Calculated properties

HSE06 hybrid DFT gives CdGePBi in I212121 a cell volume per atom of 27.9 Å3/atom.

PBEsol0 predicts that CsPbCO3F in P-6m2 (+1.5% biaxial strain in the (0001) plane) has a cell volume per atom of 17.9 Å3/atom. Experimentally, unstrained CsPbCO3F (P-6m2) has a volume of 18.35 Å³/atom (293 K, diffraction).

vdW-DF2 predicts that MgTiO3 in Cmc21 has a cell volume per atom of 11.1 Å3/atom. Experiment gives MgTiO3 (R-3) a volume of 10.26 Å³/atom (diffraction).

r2SCAN meta-GGA predicts that Ag2PbTiS2Se2 in C2 has a cell volume per atom of 24.8 Å3/atom.

r2SCAN meta-GGA gives Hf5S in C2/m a cell volume per atom of 21.0 Å3/atom.

SOGGA11 gives ordered Zr2In0.5Al0.5 in P-6m2 a cell volume per atom of 22.1 Å3/atom.

OFR2 predicts that Sr2PtZn in R3m has a cell volume per atom of 32.2 Å3/atom.

HSE06 hybrid DFT predicts that TiV5 in P2/m has a cell volume per atom of 13.7 Å3/atom.

DFT-LDA predicts that GaP in I4mm has a cell volume per atom of 17.5 Å3/atom. In experiments on GaP (F-43m), the volume is 20.24 Å³/atom (diffraction).

WC predicts that AgSO4 in P-1 (+3% biaxial strain in the (010) plane) has a cell volume per atom of 13.9 Å3/atom.

HSE06 hybrid DFT predicts that ordered In0.8Al0.2P0.8Sb0.2 in Imm2 (ε_[010] = +1.5%, uniaxial) has a cell volume per atom of 26.3 Å3/atom.

optPBE-vdW predicts that Ca2Pd3Si in R-3m has a cell volume per atom of 18.7 Å3/atom.

r2SCAN+rVV10+SOC predicts that Ag2SrGeCl6 in R3 has a cell volume per atom of 25.9 Å3/atom.

SCAN predicts that ZrAuInSn in Pmmm has a cell volume per atom of 20.5 Å3/atom.

HSE12 gives Ta4CuNiAl4 in Amm2 a cell volume per atom of 15.2 Å3/atom.

DFT (PBEsol) gives AgInSn in Ima2 a cell volume per atom of 22.3 Å3/atom.

r2SCAN meta-GGA gives fcc iridium (biaxial ε_∥ = +1.6%, (111) plane) a cell volume per atom of 14.5 Å3/atom. In experiments on unstrained Ir (Fm-3m), the volume is 14.15 Å³/atom (diffraction).

r2SCAN meta-GGA predicts that CdHg3ZnS5 in R3m has a cell volume per atom of 24.5 Å3/atom.

rVV10 gives SrMgNiGa in R3m a cell volume per atom of 23.7 Å3/atom.

rSCAN gives MgZn2O3 in I-4m2 (at a pressure of 10 GPa) a cell volume per atom of 11.1 Å3/atom.

r2SCAN meta-GGA gives LaLi2InO4 in P-3m1 a cell volume per atom of 15.7 Å3/atom.

DFT (PBEsol) predicts that MgCdZnS3 in Imm2 has a cell volume per atom of 22.1 Å3/atom.

DFT (PBEsol) gives SrMgAg5 in I-4m2 (ε_[001] = -1.5%, uniaxial) a cell volume per atom of 19.8 Å3/atom.

r2SCAN meta-GGA gives cubic Laves phase YbCo2 (biaxial ε_∥ = +1%, (001) plane) a cell volume per atom of 14.9 Å3/atom. Experimentally, unstrained YbCo2 (Fd-3m) has a volume of 15.04 Å³/atom (diffraction).

HSE06 hybrid DFT predicts that Cs2SiP2 in Ibam has a cell volume per atom of 33.6 Å3/atom. Experimentally, Cs2SiP2 (Ibam) has a volume of 32.66 Å³/atom (diffraction).

PET-MAD-S 1.6 (machine-learned potential) predicts that Ta2NbSi in Ama2 (biaxial ε_∥ = +1%, (010) plane) has a cell volume per atom of 16.8 Å3/atom.

DFT (PBEsol) predicts that PbNb2O6 in C2/m (+1.5% biaxial strain in the (001) plane) has a cell volume per atom of 14.9 Å3/atom. As measured, unstrained PbNb2O6 (R3m) has a volume of 13.62 Å³/atom (diffraction).

r2SCAN meta-GGA predicts that KCa2InBr6 in R3 has a cell volume per atom of 35.0 Å3/atom.

SCAN+rVV10 gives ordered Cd0.5Zn0.5SiSbP in C2 a cell volume per atom of 23.8 Å3/atom.

r2SCAN+rVV10 gives YTl2BiSeS3 in Pm a cell volume per atom of 27.0 Å3/atom.

PBEsol+D3(BJ) predicts that Ge3Ga3Sb3Se2S in P31m (remark: doubtful: it relaxed to a cell whose proportions differ from the given one's by over 8%) has a cell volume per atom of 24.5 Å3/atom.

BEEF-vdW predicts that LuNbSe4 in P2/c has a cell volume per atom of 25.2 Å3/atom.